First-principles data

Compound	Space group	Method	Atomic volume [Å3/atom]	experiment
Zr₃MgN₄	I4/mmm	DFT (r2SCAN)	11.7	-
PtRhMn₆	P4/mmm	DFT (r2SCAN)	14.2	-
MoZnO₄	P2/c	r²SCAN+rVV10	10.8	MoZnO4 (P-1): volume 14.27 Å³/atom (diffraction)
IrFeO₄	Cmmm	DFT (r2SCAN)	10.5	-
AlZn₂Cu₃	Cmmm	DFT (r2SCAN)	12.6	-
FeTa2O6	P42/mnm	DFT (r2SCAN)	11.5	volume 11.58 Å³/atom (diffraction)
SnGe₄Te₄Se	R3m	r²SCAN+rVV10	27.2	-
In₂GeTe	I4̄2d	r²SCANh	32.5	-
TiTa6W5	Immm	DFT (r2SCAN)	16.9	-
perovskite RuYO₃	-	DFT (r2SCAN)	11.4	-
FeCuNa₂O₄	P2/m	r²SCAN+U	10.7	-
LaIr6B4	P6/mmm	DFT (r2SCAN)	14.4	-